Formula  Space group  measured  Functional  Remark  Result
CdCl2-type nickel iodide  -  ordered moment 1.6 μB (for Ni, 4.2 K, neutron diffraction)  r²SCAN+rVV10  -  maximum local moment m_max 1.40 μ_B; μ_0M_s 0.00 T; magnetic energy difference ΔE = E_other − EFM (lowest-energy other order) -11 meV per magnetic atom
ZnF3  No. 167  -  r2SCAN meta-GGA  -  maximum local moment m_max 0.30 μ_B; magnitude of the spin polarization at the Fermi level 98 %
RbCu2Si  No. 187  -  r2SCAN meta-GGA  -  maximum local moment m_max 0.04 μ_B; μ_0M_s 0.02 T; magnitude of the spin polarization at the Fermi level 14 %
Ti2Nb  P-3m1  -  r2SCAN meta-GGA  -  maximum local moment m_max 0.64 μ_B; μ_0M_s 0.00 T; magnitude of the spin polarization at the Fermi level 0.0 %; magnetic energy difference ΔE = E_other − EFM (lowest-energy other order) -6 meV per magnetic atom
La4YTh  No. 194  -  r2SCAN meta-GGA  the magnetic order is undecided  maximum local moment m_max 0.11 μ_B; μ_0M_s 0.02 T; magnitude of the spin polarization at the Fermi level 0.0 %; magnetic energy difference ΔE = E_other − EFM (lowest-energy other order) 1 meV per magnetic atom
CaCrN2  I-42d  -  r2SCAN meta-GGA  -  maximum local moment m_max 1.67 μ_B; μ_0M_s 0.45 T; magnetic energy difference ΔE = E_other − EFM (lowest-energy other order) 50 meV per magnetic atom
SrGd2B2N4  Immm  -  r2SCAN meta-GGA  -  maximum local moment m_max 6.89 μ_B; μ_0M_s 0.00 T; magnitude of the spin polarization at the Fermi level 0.0 %; magnetic energy difference ΔE = E_other − EFM (lowest-energy other order) -5 meV per magnetic atom
LaCoGe  P4/nmm  -  GGA-PBEsol  the magnetic order is undecided  maximum local moment m_max 0.45 μ_B; μ_0M_s 0.07 T; magnitude of the spin polarization at the Fermi level 26 %; magnetic energy difference ΔE = E_other − EFM (lowest-energy other order) 1 meV per magnetic atom
LiMnAs  R-3m  LiMnAs (P4/nmm): ordered moment 3.72 μB (for Mn, at 1.6 K, by neutron diffraction, on a powder)  r2SCAN meta-GGA  -  maximum local moment m_max 4.07 μ_B; μ_0M_s 0.00 T; magnetic energy difference ΔE = E_other − EFM (lowest-energy other order) -314 meV per magnetic atom
RbPd4S2  No. 65  -  r²SCAN+rVV10  the magnetic order is undecided  maximum local moment m_max 0.08 μ_B; μ_0M_s 0.04 T; magnitude of the spin polarization at the Fermi level 10 %; magnetic energy difference ΔE = E_other − EFM (lowest-energy other order) 1 meV per magnetic atom
Zr11Ga5  No. 38  -  r2SCAN meta-GGA  -  maximum local moment m_max 0.28 μ_B; μ_0M_s 0.03 T; magnitude of the spin polarization at the Fermi level 9 %; magnetic energy difference ΔE = E_other − EFM (lowest-energy other order) 5 meV per magnetic atom
ScMg3  Pm-3n  -  r2SCAN meta-GGA  -  maximum local moment m_max 0.56 μ_B; μ_0M_s 0.00 T; magnitude of the spin polarization at the Fermi level 0.0 %; magnetic energy difference ΔE = E_other − EFM (lowest-energy other order) -19.7 meV per magnetic atom
HfBe  Cmcm  -  r2SCAN meta-GGA  the magnetic order is undecided  maximum local moment m_max 0.11 μ_B; μ_0M_s 0.11 T; magnitude of the spin polarization at the Fermi level 30 %; magnetic energy difference ΔE = E_other − EFM (lowest-energy other order) 2 meV per magnetic atom
bismuth manganite (BiMnO3)  No. 161  BiMnO3 (monoclinic perovskite, C2): ordered moment 3.2 μB (for Mn, 20 K, neutron powder diffraction); BiMnO3 (perovskite): saturation moment per atom 0.72 μB  r²SCAN+rVV10  -  maximum local moment m_max 3.40 μ_B; μ_0M_s 0.77 T; magnitude of the spin polarization at the Fermi level 100 %; magnetic energy difference ΔE = E_other − EFM (lowest-energy other order) 95 meV per magnetic atom
YCrB4  Cmmm  -  r2SCAN meta-GGA  -  maximum local moment m_max 1.68 μ_B; μ_0M_s 0.00 T; magnitude of the spin polarization at the Fermi level 0.0 %; magnetic energy difference ΔE = E_other − EFM (lowest-energy other order) -235 meV per magnetic atom
TiNi2Si2  No. 139  -  r2SCAN meta-GGA  the magnetic order is undecided  maximum local moment m_max 0.12 μ_B; μ_0M_s 0.07 T; magnitude of the spin polarization at the Fermi level 15 %; magnetic energy difference ΔE = E_other − EFM (lowest-energy other order) 1 meV per magnetic atom
Sr2Nb2O5  No. 123  -  r2SCAN meta-GGA  -  maximum local moment m_max 0.61 μ_B; μ_0M_s 0.00 T; magnitude of the spin polarization at the Fermi level 0.0 %; magnetic energy difference ΔE = E_other − EFM (lowest-energy other order) -14 meV per magnetic atom
Mn3As2  P-3m1  Mn3As2 (C2/m): ordered moment 4.48 μB (for Mn, give or take 0.13, the largest of four Mn sites, at 3 K, by neutron diffraction, on a powder), net moment 0.198 μB/atom (in a field of 10 kOe, at a low temperature, by magnetometry, on a powder)  r2SCAN meta-GGA  -  maximum local moment m_max 4.30 μ_B; μ_0M_s 0.00 T; magnetic energy difference ΔE = E_other − EFM (lowest-energy other order) -334 meV per magnetic atom
YGa  Cmcm  -  r2SCAN meta-GGA  -  maximum local moment m_max 0.10 μ_B; μ_0M_s 0.06 T; magnitude of the spin polarization at the Fermi level 42 %; magnetic energy difference ΔE = E_other − EFM (lowest-energy other order) 11 meV per magnetic atom
CaAuSi  No. 194  -  r²SCAN+rVV10  -  maximum local moment m_max 0.09 μ_B; μ_0M_s 0.06 T; magnitude of the spin polarization at the Fermi level 14 %; magnetic energy difference ΔE = E_other − EFM (lowest-energy other order) 7 meV per magnetic atom
Li6CoF8  No. 225  -  r²SCAN+U  -  maximum local moment m_max 2.60 μ_B; μ_0M_s 0.00 T; magnetic energy difference ΔE = E_other − EFM (lowest-energy other order) -0.7 meV per magnetic atom
RbCrF4  No. 123  -  r2SCAN meta-GGA  -  maximum local moment m_max 2.36 μ_B; μ_0M_s 0.00 T; magnetic energy difference ΔE = E_other − EFM (lowest-energy other order) -41.7 meV per magnetic atom
Cs2Ni(NO3)4  No. 2  -  r²SCAN+U  the magnetic order is undecided  maximum local moment m_max 1.68 μ_B; μ_0M_s 0.08 T; magnetic energy difference ΔE = E_other − EFM (lowest-energy other order) 0.0 meV per magnetic atom
ScTiAl2  No. 139  -  r2SCAN meta-GGA  -  maximum local moment m_max 1.14 μ_B; μ_0M_s 0.28 T; magnitude of the spin polarization at the Fermi level 33 %; magnetic energy difference ΔE = E_other − EFM (lowest-energy other order) 24.5 meV per magnetic atom
LuZr3Ni2  No. 65  -  r2SCAN meta-GGA  -  maximum local moment m_max 0.11 μ_B; μ_0M_s 0.05 T; magnitude of the spin polarization at the Fermi level 5 %
La7Cu  No. 187  -  r2SCAN meta-GGA  the magnetic order is undecided  maximum local moment m_max 0.43 μ_B; μ_0M_s 0.04 T; magnitude of the spin polarization at the Fermi level 17 %; magnetic energy difference ΔE = E_other − EFM (lowest-energy other order) 207.2 meV per magnetic atom
Cu3Au-type Mn3Pt  -  ordered moment 3 μB (for Mn, 77 K, neutron powder diffraction)  GGA-PBE  -  maximum local moment m_max 2.95 μ_B; μ_0M_s 0.33 T; magnitude of the spin polarization at the Fermi level 13 %; magnetic energy difference ΔE = E_other − EFM (lowest-energy other order) -262 meV per magnetic atom
UTc2  R-3m  -  r2SCAN meta-GGA  -  maximum local moment m_max 1.67 μ_B; μ_0M_s 0.28 T; magnitude of the spin polarization at the Fermi level 35 %; magnetic energy difference ΔE = E_other − EFM (lowest-energy other order) 28 meV per magnetic atom
rutile FeF2  P42/mnm  ordered moment 3.93 μB (rutile, single crystal, for Fe, high-energy nonresonant magnetic x-ray diffraction); FeF2 (amorphous): saturation moment per atom 1.3 μB (film, approximate; saturated at high field, below 21 K, magnetization)  r²SCAN+U  -  maximum local moment m_max 3.45 μ_B; μ_0M_s 0.00 T; magnetic energy difference ΔE = E_other − EFM (lowest-energy other order) -19 meV per magnetic atom
Ti3SnC  Pm-3m  -  r2SCAN meta-GGA  -  maximum local moment m_max 0.43 μ_B; μ_0M_s 0.00 T; magnitude of the spin polarization at the Fermi level 0.0 %; magnetic energy difference ΔE = E_other − EFM (lowest-energy other order) -13 meV per magnetic atom
Nb6AlSn  No. 200  -  r2SCAN meta-GGA  the magnetic order is undecided  maximum local moment m_max 0.11 μ_B; μ_0M_s 0.11 T; magnitude of the spin polarization at the Fermi level 6 %; magnetic energy difference ΔE = E_other − EFM (lowest-energy other order) 1 meV per magnetic atom
Cu2OF3  No. 2  -  r2SCAN meta-GGA  -  maximum local moment m_max 0.78 μ_B; μ_0M_s 0.18 T; magnetic energy difference ΔE = E_other − EFM (lowest-energy other order) 79 meV per magnetic atom